Computed values

MnNbO3 (P-1) was studied in r2SCAN+U, where its bulk modulus K equals 163 GPa.
Within DD-r2SCANH with spin-orbit coupling, silver orthovanadate (Ag3VO4) (Pmn21) is found to have an offset of the lowest direct gap above the band gap computed with DD-r²SCANH of 0.04 eV.
Within DFT (r2SCAN), NiLaKN2 (Cmce) is found to have an enthalpy of formation of -0.6 eV atom⁻¹.
Within DFT (r2SCAN), a (71-1)-oriented surface of Ti8Ni2SrNaN12 (C2/m) is found to have a γ_surf of 1.0 J/m².
Within r2SCANh, TaMgLu2O5N (P21) is found to have a magnetization M of 0.0 μ_B/atom.
Within DFT (r2SCAN), a (110)-oriented surface of SnMn4NbTiSb (P4/mmm) is found to have a γ_surf of 1.3 J/m².
Y2LaP3 (P63/mcm) was studied in r2SCAN+rVV10, where its calculated band-gap energy equals 0.0 eV.
Ga5Ge2Bi (Pm) was studied in DFT (r2SCAN), where its crystal density equals 6.28 g/cm³, its energy relative to the most stable decomposition products equals 113 meV atom⁻¹, its atomisation energy per atom equals 2.92 eV atom⁻¹ and its density of states at the Fermi energy equals 0.25 per eV per atom.
Within hybrid DFT (HSE06), Re2IrRhCu2S8 (P-1) is found to have a calculated smallest valence-to-conduction band separation at the same k-point of 1.46 eV, a calculated E_g (with SOC) of 1.39 eV, a crystal density of 7.07 g/cm³ and an energy relative to the most stable decomposition products of 73 meV atom⁻¹.
A (111)-oriented surface of Al2RhFe (P4/mmm) was studied in DFT (r2SCAN), where its γ_surf equals 2.1 J/m².
Within DFT (r2SCAN), a (101)-oriented surface of Pd2Ni (Pnma) is found to have a work function φ of 4.8 eV.
CuNiW2 (I-4m2) was studied in DFT (r2SCAN), where its magnetization M equals 0.2 μ_B/atom.
Within HSE06+D3, wurtzite cadmium(II) telluride (P63mc) is found to have an enthalpy of formation of -0.5 eV atom⁻¹. Experiment gives CdTe (F-43m) a formation enthalpy of -92.5 kJ/mol (single crystal, 298 K).
Within r2SCAN+rVV10, La2Yb2Te5 (Pnma) is found to have an average volume per atom of 33 Å3/atom.
ZrMgTe3 (P21/m) was studied in r2SCAN+rVV10, where its crystal density equals 5.64 g/cm³, its energy relative to the most stable decomposition products equals 22 meV atom⁻¹, its atomisation energy per atom equals 4.09 eV atom⁻¹ and its density of states at the Fermi energy equals 0.08 per eV per atom.
A (110)-oriented surface of Cd3Pr (Fm-3m) was studied in DFT (r2SCAN), where its work function φ equals 3.9 eV.
K3CoFe3O8 (P1) was studied in hybrid DFT (HSE06), where its magnetization M equals 1.3 μ_B/atom.
Within DFT (r2SCAN), chromic anhydride (CrO3) (Ama2) is found to have an average volume per atom of 15 Å3/atom. In the lab, it shows a volume of 14.71 Å³/atom (diffraction).
Within r2SCAN+rVV10, gold diantimonide (AuSb2) (Pnnm) (no spin) is found to have an average volume per atom of 26 Å3/atom. In experiments on AuSb2 (Fm-3m), the volume is 24.57 Å³/atom (diffraction).
Pt4Ta3C (Pm) was studied in DFT (r2SCAN), where its average volume per atom equals 15 Å3/atom.
A (110)-oriented surface of Pt3Si (I4/mcm) was studied in DFT (r2SCAN), where its γ_surf equals 1.7 J/m².
NbAgO4 (C2) was studied in DFT (r2SCAN), where its average volume per atom equals 14 Å3/atom.
Within PBEsol+DMFT at 600 K with a fixed double counting, paramagnetic, VNiTe2 (Pmna) (double counting: fixed, bands: pbesol, kelvin: 600) is found to have a PM-state E_gap (DMFT) of 0.0 eV, a mass enhancement m*/m from DFT+DMFT of 1.70, a DMFT Sommerfeld coefficient per mole of formula units of 11.8 mJ/(mol K²), a largest long-lived local moment along one axis in paramagnetic DMFT of 0.90 μ_B and a maximum root-mean-square z component of the instantaneous local moment in DMFT of 2.15 μ_B.
Ga2ZnO2 (P21/c) was studied in DFT (r2SCAN), where its crystal density equals 5.53 g/cm³, its energy relative to the most stable decomposition products equals 114 meV atom⁻¹, its atomisation energy per atom equals 3.87 eV atom⁻¹ and its density of states at the Fermi energy equals 0.07 per eV per atom.
LiV2O5 (Pnma) was studied in r2SCAN+U, where its calculated smallest valence-to-conduction band separation at the same k-point equals 1.07 eV.
Within HSEsol, Pb2SbBr (R-3m) is found to have a crystal density of 7.90 g/cm³ and an energy relative to the most stable decomposition products of -7 meV atom⁻¹.
Within DFT (r2SCAN), a (110)-oriented surface of VGa3O7 (C2) is found to have a γ_surf of 1.0 J/m².
A (101)-oriented surface of Al5Os8Re2Ta5 (I4/m) was studied in DFT (r2SCAN), where its γ_surf equals 3.4 J/m².
tritantalum pentanitride (Ta3N5) (Cmcm) was studied in G0W0@r2SCAN (with r2SCAN's spin-orbit coupling added), where its calculated minimum direct band gap (G0W0+SOC) equals 2.46 eV and its calculated direct QP gap minus fundamental QP gap (G_0W_0, SOC included) equals 0.24 eV.
Within DFT (r2SCAN), Sc2ZnS4 (P4/mmm) is found to have a bulk modulus K of 92 GPa.
FeTaC (P4/mmm) was studied in r2SCAN with spin-orbit coupling, self-consistent, where its self-consistent r2SCAN magnetocrystalline anisotropy constant K equals 3.71 MJ/m³ and its self-consistent r2SCAN magnetic anisotropy energy per magnetic atom equals 0.843 meV.
Within r2SCANh, MoLiS2 (P-1) is found to have a magnetization M of 0.0 μ_B/atom.